monoclinic MoSeTe (space group C2/m, no. 12) / PBE+D3(BJ) / unit-cell edge length a 27.18 angstrom / lattice parameter b 3.389 angstrom / c-axis lattice parameter 5.853 angstrom / ρ 7.597 g cm⁻³ / avg. NN distance rNN 2.589 angstrom / cell angle beta (conventional cell) 101.1 deg
Bi4S3Se3, sheet / rVV10 / unit-cell edge length a 4.112 angstrom / lattice parameter b 11.36 angstrom / avg. NN distance rNN 2.757 angstrom / thickness d from the bottommost to the topmost atom 11.22 angstrom / mean bond length at the Bi site for 3-fold coordination 2.790 angstrom
rock salt HfN (space group Fm-3m, no. 225) / PBE / unit-cell edge length a 4.548 angstrom; vs expt.: a = 4.525 Å
rhombohedral ordered Rb0.5K0.5H (space group R-3m, no. 166), sodium substitutional on potassium (Na_K), substitution level 1/7 / PBE / unit-cell edge length a 4.097 angstrom / c-axis lattice parameter 20.14 angstrom / average bond length at the dopant site (6 nearest neighbors) 2.709 angstrom / relative variation of the volume per atom -2.647 %
rhombohedral TiSiC2 (space group R3m, no. 160), aluminum substitutional on silicon (Al_Si), substitution level 1/7 / PBEsol / unit-cell edge length a 3.187 angstrom / c-axis lattice parameter 15.99 angstrom / average bond length at the dopant site (4 nearest neighbors) 2.042 angstrom / relative variation of the volume per atom 1.171 %
orthorhombic Fe3Co4Ni5 (space group Pmm2, no. 25), gold substitutional on cobalt (Au_Co) (site 1 of 4), 12.5% Au doping / PBEsol / unit-cell edge length a 3.526 angstrom / lattice parameter b 3.515 angstrom / c-axis lattice parameter 10.54 angstrom / average bond length at the dopant site (12 nearest neighbors) 2.545 angstrom / relative variation of the volume per atom 2.951 %
rhombohedral ordered PbS0.75Se0.25 (space group R-3m, no. 166) / PBEsol / unit-cell edge length a 4.205 angstrom / c-axis lattice parameter 41.19 angstrom / ρ 7.930 g cm⁻³ / avg. NN distance rNN 2.963 angstrom / shortest nearest-neighbor distance 2.952 angstrom
triclinic Cd5HgSeTe5 (space group P1, no. 1) / PBEsol / unit-cell edge length a 4.555 angstrom / lattice parameter b 8.734 angstrom / c-axis lattice parameter 10.83 angstrom / ρ 6.136 g cm⁻³ / avg. NN distance rNN 2.758 angstrom / mean bond length at the Se site for 4-fold coordination 2.678 angstrom